{"compound": "ordered Cd0.75Hg0.25S0.25Te0.75", "space_group": "Pm, No. 6", "method": "PBEsol", "arithmetic mean of the Voigt and Reuss shear moduli [GPa]": 13.74, "Hill Young's modulus E_H [GPa]": 37.40, "Poisson's ratio (Voigt–Reuss–Hill average)": 0.361, "polycrystalline P-wave velocity [km/s]": 3.175, "S-wave velocity of the polycrystalline material [km/s]": 1.482, "elastic-constant Debye temperature T_D [K]": 157.1}
{"compound": "InGa3Se2S2", "space_group": "P3m1", "method": "r2SCAN+D4", "elastic constant C13 [GPa]": 9.42, "elastic constant C33 [GPa]": 32.80, "elastic constant C44 [GPa]": 8.68}
{"compound": "ScPO4", "space_group": "I-4", "method": "SevenNet-l3i5 (machine-learned potential)", "atomic volume [Å³ per atom]": 22, "experiment": "ScPO4 (I41/amd): volume 10.43 Å³/atom (diffraction)"}
{"compound": "ordered Sr0.5Ca0.5CuSb", "space_group": "P-3m1, No. 164", "system": "+1% uniaxial strain along [0001]", "method": "PBE", "remark": "doubtful", "density of states within about 0.2 eV of the Fermi energy [states/eV per atom]": 0.078}
{"compound": "HoMn2Co3As3", "space_group": "Cmcm, No. 63", "method": "PBE", "atomic volume [Å³ per atom]": 15}
{"compound": "GeC5", "space_group": "P3m1, No. 156", "system": "+2.4% biaxial strain in the (0001) plane, other dimensions held", "method": "PBEsol", "calculated direct band gap [eV]": 2.497}
{"compound": "Ge2VBiS5", "space_group": "P3m1", "method": "HSEsol", "calculated bandgap [eV]": 1.0}
{"compound": "L21 TbAu2In", "method": "r2SCAN+rVV10", "density of states within about 0.2 eV of the Fermi energy [states/eV per atom]": 0.536, "average Fermi velocity [10⁵ m/s]": 6.618, "spin polarization near the Fermi level [%]": -36.48, "maximum spin magnetic moment on a single atom [Bohr magnetons]": 5.863}
{"compound": "gallium antimonide", "space_group": "Immm, No. 71", "method": "HSE06+D3(BJ)", "calculated bandgap [eV]": 0.0, "experiment": "GaSb (zincblende, F-43m): band gap 0.75 eV (300 K, direct)"}
{"compound": "RuB2-type osmium diboride", "method": "WC", "density of states within about 0.4 eV of the Fermi energy [states/eV per atom]": 0.221}
{"compound": "InGaO3", "space_group": "R3m", "method": "HSE06@PBE", "calculated bandgap [eV]": 3.0, "experiment": "InGaO3 (β-Ga2O3 type, C2/m): band gap 3.3 eV (approximate)"}
{"compound": "PdNi3Si2", "space_group": "P-3m1, No. 164", "method": "PBE", "remark": "doubtful: the average over energy may be far from the value at the Fermi level itself, and can even change the other way", "density of states within about 0.2 eV of the Fermi energy [states/eV per atom]": 0.556}